With PBE+U, we obtain for trigonal LiPdCrF6 (space group #163) a maximum spin magnetic moment on a single atom of 2.860 Bohr magnetons. As measured, unstrained KMnF3 (Pnma) has an ordered moment of 4.8 μB (for Mn, 10 K, neutron powder diffraction). Calculations on tetragonal KMnF3 (space group #123) (on the lattice of KFeF3) with optB88-vdW yield a maximum spin magnetic moment on a single atom of 4.511 Bohr magnetons.